Rb2PdF6 (Fm-3m, No. 225)
functional: PBEsol
length of lattice vector a: 8.559 Å
mass density: 4.146 g cm⁻³
mean nearest-neighbor separation: 2.172 Å
minimum first-shell coordination distance d_min of Rb: 3.034 Å
d_max from Rb to its first coordination shell: 3.034 Å
measured: a = 8.57 Å (cubic, X-ray powder diffraction)

Nd6Ni13Al4 (Im-3m, No. 229)
functional: PBE
length of lattice vector a: 9.153 Å

AuCu2AsSe3S (Cm, No. 8)
functional: PBE
length of lattice vector a: 8.154 Å
length of lattice vector b: 8.003 Å
unit cell dimension c: 5.573 Å
mass density: 6.100 g cm⁻³
mean nearest-neighbor separation: 2.373 Å
β angle of the conventional unit cell: 90.54 degrees

δ-Al3Ni2 (P-3m1)
functional: PBE
length of lattice vector a: 4.042 Å
unit cell dimension c: 4.906 Å
mass density: 4.745 g cm⁻³
mean nearest-neighbor separation: 2.445 Å
measured: a = 4.036, c = 4.896 Å, density = 4.787 g/cm³ (X-ray)

GaAlSeS (P3m1), +1.2% biaxial strain in the (0001) plane
functional: PBE+D3(BJ)
length of lattice vector a: 3.702 Å
unit cell dimension c: 15.74 Å
mass density: 3.693 g cm⁻³
mean nearest-neighbor separation: 2.407 Å
minimum first-shell coordination distance d_min of Se: 2.445 Å
d_max from Se to its first coordination shell: 2.457 Å

ordered Hg0.75Zn0.25 (Pm-3m, No. 221)
functional: PBEsol
length of lattice vector a: 4.378 Å
mass density: 13.20 g cm⁻³
mean nearest-neighbor separation: 3.096 Å
closest interatomic contact involving mercury: 3.096 Å

Fe6SnAs (P-6m2)
functional: PBE
length of lattice vector a: 5.346 Å
unit cell dimension c: 4.288 Å
mass density: 8.272 g cm⁻³
mean nearest-neighbor separation: 2.544 Å
minimum first-shell coordination distance d_min of Fe: 2.449 Å
d_max from Fe to its first coordination shell: 2.898 Å

Ga3PAs2 (P3m1, No. 156), -0.75% isotropic strain within the (0001) plane
functional: PBE
length of lattice vector a: 3.975 Å
unit cell dimension c: 9.841 Å
mass density: 4.808 g cm⁻³
mean nearest-neighbor separation: 2.425 Å
minimum first-shell coordination distance d_min of Ga: 2.387 Å
d_max from Ga to its first coordination shell: 2.485 Å

Ru4Rh2CoNiAl8 (Cmmm, No. 65)
functional: PBEsol
length of lattice vector a: 5.898 Å
length of lattice vector b: 11.72 Å
unit cell dimension c: 5.925 Å
mass density: 7.650 g cm⁻³
mean nearest-neighbor separation: 2.530 Å

Gd2Rh12As7 (P-3, No. 147)
functional: PBE+U
length of lattice vector a: 9.971 Å
unit cell dimension c: 3.940 Å

SnSi11 (C222), +0.8% biaxial strain in the (001) plane
functional: r2SCAN
length of lattice vector a: 2.739 Å
length of lattice vector b: 6.912 Å
unit cell dimension c: 20.89 Å
mass density: 3.591 g cm⁻³
mean nearest-neighbor separation: 2.502 Å
minimum first-shell coordination distance d_min of Sn: 2.739 Å

MgZn2O3 (Imm2)
functional: PBEsol
length of lattice vector a: 3.239 Å
length of lattice vector b: 9.675 Å
unit cell dimension c: 4.536 Å
mass density: 4.744 g cm⁻³
mean nearest-neighbor separation: 1.969 Å

GaAl2N3 (I-4m2, No. 119)
functional: PBEsol
length of lattice vector a: 3.127 Å
unit cell dimension c: 13.21 Å
mass density: 4.258 g cm⁻³
mean nearest-neighbor separation: 1.903 Å

Si2CGe (P3m1)
functional: PBE
length of lattice vector a: 3.462 Å
unit cell dimension c: 5.954 Å
mass density: 3.783 g cm⁻³
mean nearest-neighbor separation: 2.048 Å

Al2AsSb (P3m1), +3% uniaxial strain along [1-100]
functional: PBE
length of lattice vector a: 4.305 Å
unit cell dimension c: 6.921 Å
mass density: 3.821 g cm⁻³
mean nearest-neighbor separation: 2.550 Å
minimum first-shell coordination distance d_min of Al: 2.498 Å
d_max from Al to its first coordination shell: 2.699 Å

lanthanum lutetium oxide (LaLuO3) (P3m1, No. 156), under 4 GPa
functional: PBE
length of lattice vector a: 3.740 Å
unit cell dimension c: 5.884 Å
mass density: 8.431 g cm⁻³
mean nearest-neighbor separation: 2.265 Å
minimum first-shell coordination distance d_min of La: 2.327 Å
d_max from La to its first coordination shell: 2.633 Å

ordered SrTi0.5Hf0.5O3 (Amm2, No. 38)
functional: PBE
length of lattice vector a: 8.001 Å
length of lattice vector b: 5.765 Å
unit cell dimension c: 5.819 Å
mass density: 6.156 g cm⁻³
mean nearest-neighbor separation: 2.087 Å

In3AsSb2 (I-4m2, No. 119), +1.5% isotropic strain within the (001) plane
functional: PBEsol
length of lattice vector a: 4.587 Å
unit cell dimension c: 18.74 Å
mass density: 5.584 g cm⁻³
mean nearest-neighbor separation: 2.756 Å
minimum first-shell coordination distance d_min of As: 2.698 Å
d_max from As to its first coordination shell: 2.698 Å

YNi9Cd2 (P6_3/mmc, No. 194)
functional: PBE
length of lattice vector a: 4.886 Å
unit cell dimension c: 15.78 Å

copper (Cu)
functional: PBE
length of lattice vector a: 3.620 Å
mass density: 8.895 g cm⁻³
mean nearest-neighbor separation: 2.560 Å
measured: a = 3.61 Å (fcc, 298 K), density = 8960 kg/m³ (at STP)

CdSnO2 (P4/nmm)
functional: rVV10
length of lattice vector a: 4.092 Å
unit cell dimension c: 8.140 Å
mass density: 6.412 g cm⁻³
mean nearest-neighbor separation: 2.253 Å
minimum first-shell coordination distance d_min of O: 2.233 Å
d_max from O to its first coordination shell: 2.314 Å

Pr7Fe4InGe12 (P4/m)
functional: PBE
length of lattice vector a: 10.70 Å
unit cell dimension c: 4.372 Å

SrTiO3 (Pm-3m), at 20 GPa
functional: PBEsol
length of lattice vector a: 3.782 Å
mass density: 5.632 g cm⁻³
mean nearest-neighbor separation: 2.048 Å
measured: SrTiO3 (Pm-3m) at ambient pressure: a = 3.905 Å, density = 5.04 g/cm³

Cu2NiSn (Amm2), +2.25% uniaxial strain along [100]
functional: PBEsol
length of lattice vector a: 4.348 Å
length of lattice vector b: 5.390 Å
unit cell dimension c: 9.148 Å
mass density: 9.433 g cm⁻³
mean nearest-neighbor separation: 2.560 Å
minimum first-shell coordination distance d_min of Cu: 2.510 Å

Ru3Pt (Imm2), +0.75% biaxial strain in the (001) plane
functional: r2SCAN
length of lattice vector a: 2.749 Å
length of lattice vector b: 8.734 Å
unit cell dimension c: 4.701 Å
mass density: 14.66 g cm⁻³
mean nearest-neighbor separation: 2.669 Å
minimum first-shell coordination distance d_min of Ru: 2.667 Å

ScBiO3 (R3c)
functional: r2SCAN
length of lattice vector a: 5.759 Å
unit cell dimension c: 14.42 Å
mass density: 7.264 g cm⁻³
mean nearest-neighbor separation: 2.107 Å

Ge9SnSi2 (Cm, No. 8), ε_[010] = +4.5%, uniaxial
functional: r2SCAN
length of lattice vector a: 14.89 Å
length of lattice vector b: 4.197 Å
unit cell dimension c: 9.551 Å
mass density: 4.806 g cm⁻³
mean nearest-neighbor separation: 2.452 Å
minimum first-shell coordination distance d_min of Sn: 2.596 Å

SrV2F8 (C2/m, No. 12)
functional: PBE+U
length of lattice vector a: 6.491 Å
length of lattice vector b: 9.813 Å
unit cell dimension c: 4.032 Å
β angle of the conventional unit cell: 97.80 degrees

Janus SnSSe (P3m1), +2.4% biaxial strain in the (0001) plane
functional: PBE+D3(BJ)
length of lattice vector a: 3.845 Å
unit cell dimension c: 5.750 Å
mass density: 5.183 g cm⁻³
mean nearest-neighbor separation: 2.669 Å
minimum first-shell coordination distance d_min of Sn: 2.643 Å
d_max from Sn to its first coordination shell: 2.722 Å

MnZn (Pm-3m)
functional: PBEsol
length of lattice vector a: 2.941 Å
mass density: 7.858 g cm⁻³
mean nearest-neighbor separation: 2.547 Å
measured: a = 3.07 Å (diffraction)

Fe3Ni3Si2 (Pmmm, No. 47), +2% isotropic strain within the (100) plane
functional: PBE
length of lattice vector a: 3.337 Å
length of lattice vector b: 3.712 Å
unit cell dimension c: 7.255 Å
mass density: 7.385 g cm⁻³
mean nearest-neighbor separation: 2.456 Å
minimum first-shell coordination distance d_min of Fe: 2.448 Å

wurtzite manganese(II) oxide, ↑↓↑↓ spin stacking of (0001) planes
functional: PBEsol
length of lattice vector a: 3.321 Å
unit cell dimension c: 5.287 Å
mass density: 4.664 g cm⁻³
mean nearest-neighbor separation: 1.938 Å
measured: MnO (P63mc): a = 3.372, c = 5.386 Å (diffraction); MnO (manganosite, Fm-3m): density = 5.46 g/cm³